Computed values

We ran PBEsol on UAsS (I4/mmm, No. 139) and found that its atomic volume is 19 Å3/atom. Measurements on UAsS (P4/nmm) find a volume of 20.18 Å³/atom (diffraction).